Computed values

crystal	space group	measured	theory	result
niobium diantimonide	I4/mcm	-	r²SCAN	imaginary part of the interband dielectric function at 0.5 eV 54; imaginary part of the interband dielectric function at 0.75 eV 24; imaginary part of the interband dielectric function at 1 eV 13; imaginary part of the interband dielectric function at 1.25 eV 11; imaginary part of the interband dielectric function at 1.5 eV 15; imaginary part of the interband dielectric function at 2 eV 22
LaGaAl	P-6m2	-	r²SCAN	4p orbital population per Ga atom (occupied states) 2.4; mean energy of the filled gallium 4p states measured from the Fermi level -2.02 eV; 3p orbital population per Al atom (occupied states) 2.1; mean energy of the filled aluminum 3p states measured from the Fermi level -2.25 eV
γ-lithium thiophosphate	-	-	r²SCAN	energy separation between the two highest valence bands 0.18 eV
Cr2WF8	P-1	-	r2SCAN+U	effective hole mass along a direction tilted 18° from the c axis 7.3 m_e; m_h* (18° from b*) 21 m_e
NiTcO5	C2/c	-	r2SCAN+U	calculated direct band gap 0.87 eV
BaCuS2	P4/nmm	-	r²SCAN	avg. Bader vol. (Ba) 25.7 Å³; avg. Bader vol. (Cu) 11.8 Å³; avg. Bader vol. (S) 26.6 Å³
Ba3Rh2MoO9	P63/mmc	-	r2SCAN shifted to the HSE06 gap	long-wavelength index of refraction 2.61; optical permittivity ε_opt 6.83; n at 589 nm 2.98; birefringence in the long-wavelength limit 0.078; birefringence (λ = 589 nm) 0.142; E_onset (direct absorption, α = 1/μm) 2.49 eV
YAgGa3	I-4m2	-	r²SCAN	formation energy -0.48 eV/atom
Th6Mn23-type Y6Fe23	-	-	r²SCAN	unscreened Drude ħω_p 2.47 eV; lowest plasmon energy 14.79 eV; opaque-surface solar absorptance α_sol 43 %; luminous transmittance T_lum for a 10 nm thin film 25 %; mean imaginary dielectric constant ε₂ due to interband transitions at wavelengths of 800 to 2500 nm 40
Ca3HfZr2N6	C2/m	-	r²SCAN	elastic modulus c11 341 GPa; elastic modulus c12 77.1 GPa; elastic modulus c13 103 GPa; elastic modulus c22 386 GPa; elastic modulus c23 84.4 GPa; elastic modulus c33 341 GPa
Ti3AuGa2	P4/mmm	-	r²SCAN	Ti 3d contribution to N(E_F) in states per eV per Ti atom 1.14; Au 5d contribution to N(E_F) in states per eV per Au atom 0.15; Ga 4s contribution to N(E_F) in states per eV per Ga atom 0.016; Ga 4p contribution to N(E_F) in states per eV per Ga atom 0.16
Ba4Zn3	R-3m	-	r²SCAN	Ba 5d contribution to N(E_F) in states per eV per Ba atom 1.16; Zn 3d contribution to N(E_F) in states per eV per Zn atom 0.006
LaAgNb2O7	I-4m2	LaAgNb2O7 (I41/acd): volume 14.63 Å³/atom (diffraction)	r²SCAN	mean atomic volume 14.7 Å³ per atom
K4AsBr	I41/amd	-	r2SCAN+rVV10	EFG V_zz (K) -2.93 ×10²¹ V/m²; K-site field-gradient asymmetry parameter 0.39; abs(C_Q) for K 4.28 MHz; highest K NQR frequency 2.19 MHz; EFG V_zz (As) -1.97 ×10²¹ V/m²; As-site field-gradient asymmetry parameter 0.00
C18H48GeSi3Sn	R3	-	r2SCAN+rVV10	EFG V_zz (Sn) 5.69 ×10²¹ V/m²; Sn-site field-gradient asymmetry parameter 0.00; EFG V_zz (Ge) 4.41 ×10²¹ V/m²; Ge-site field-gradient asymmetry parameter 0.00; abs(C_Q) for Ge 20.9 MHz; highest Ge NQR frequency 3.48 MHz
SrFeSi	P4/nmm	-	r2SCAN+rVV10	maximum integrated spin magnetization within an atomic sphere 2.44 Bohr magnetons